formula	space group	theory	mean atomic volume [Å³ per atom]	experiment
TlCuZrS3	Cmcm	HSE	21.9	-
rhombohedral Ti₂Sc₂ON₃	R3̄m	r²SCAN	10.3	-
Sc2Zn5	P4/mbm	r2SCAN+rVV10	18.3	-
rock-salt LiCl	Fm3̄m	HSE	16.7	volume 17.00 Å³/atom (diffraction)
hexagonal LuLa₇	P6̄m2	r2SCAN+rVV10	35.5	-
monoclinic WNbO₂Br₄	Cm	r2SCAN+rVV10	22.1	-
tetragonal ScRbSe₄	P4/nbm	r2SCAN+rVV10	25.8	-
trigonal Sn₂GeSe₃	P3m1	r2SCAN+rVV10	25.6	-
hexagonal NiZrSiH	P6̄m2	GGA-PBEsol	11.6	-
tetragonal Mg₃BN₃	P4/mmm	r2SCAN+rVV10	10.6	Mg3BN3 (P63/mmc): volume 12.46 Å³/atom (diffraction)
trigonal TlLi₃Cl₂	P3̄m1	r2SCAN+rVV10	18.8	-
Ag2HgI4	I-4	r²SCAN	38.2	volume 36.01 Å³/atom (diffraction)
Ti4C3N	Pm-3m	r²SCAN	9.9	-
orthorhombic OsIrO₄	Cmmm	r²SCAN	10.6	-
rhombohedral Ta₂BSe₂	R3̄m	r2SCAN+rVV10	17.8	-
orthorhombic ZnMgK₂P₂	Pmmn	HSE	26.2	-